DFT results

Within GGA-PBE, CsCl-type iron monosilicide is found to have a cell volume per atom of 10 A^3/atom.

ThGa (Pnma) (-0.75% uniaxial strain along [001]) was studied in r²SCAN, where its cell volume per atom equals 26 A^3/atom. As measured, unstrained ThGa (Pnma) has a volume of 25.58 Å³/atom (diffraction).

Cd2FeNi3O8 (R-3m) was studied in r²SCAN, where its maximum local spin moment equals 3.920 μB.

MgSe2Zn (P3m1) was studied in LDA, where its ΔHf equals -0.9 eV atom⁻¹.